AlOs [#129] by r2SCAN meta-GGA → energy of formation -0.22 eV per atom [experiment: AlOs (Pm-3m): formation enthalpy -77 kJ/mol (powder, direct synthesis calorimetry)]
Cs₂F₆Te [#225] by HSE06 hybrid DFT → calculated least direct gap 5.51 eV, density 3.92 g/cm³, energy above competing phases 60 meV/atom
CaLi₄Si₂Sr [#166] by r2SCAN+rVV10 → bulk modulus 41 GPa
Al(OH)F2·H2O [C2/m] by r2SCAN+rVV10 → volume 8.7 Å³ per atom
CaFeO₅V [#19] by r2SCAN meta-GGA → net moment 0.00 μB per atom
K2PtCl6-type rubidium hexachlorotitanate by r2SCAN+rVV10 → volume 26.5 Å³ per atom [experiment: volume 27.13 Å³/atom (diffraction)]
Ti3VS4 [P-3m1] by r2SCAN+D4 → net moment 0.00 μB per atom
AlBr₄Hg₃ [#2] by r2SCAN+D4 → net moment 0.00 μB per atom
Pt₃Y₇ [#186] by DFT (PBE) → density 7.44 g/cm³, energy above competing phases 18 meV/atom, cohesive energy 5.42 eV/atom, states at Fermi level 1.52 per eV per atom
RbFeCl3 [Imm2] by DFT (PBE) → calculated band gap 0.17 eV
KCuO2 [Cmcm] by HSE06 hybrid DFT → calculated least direct gap 3.35 eV
FeNiP [#11] by r2SCAN meta-GGA → energy of formation -0.42 eV per atom
sodium bismuth tungstate [#82] by HSE06 hybrid DFT → volume 13.4 Å³ per atom
BrNbS [#119] by r2SCAN+rVV10 → volume 22.4 Å³ per atom
AlF₅Mn [#63] by r2SCAN+rVV10 → density 3.53 g/cm³, energy above competing phases 19 meV/atom, cohesive energy 5.12 eV/atom [experiment: AlF5Mn (Ama2): density 3.52 g/cm³ (pycnometry)]
TlPt2S3 [R-3m] by r2SCAN+rVV10 → energy of formation -0.52 eV per atom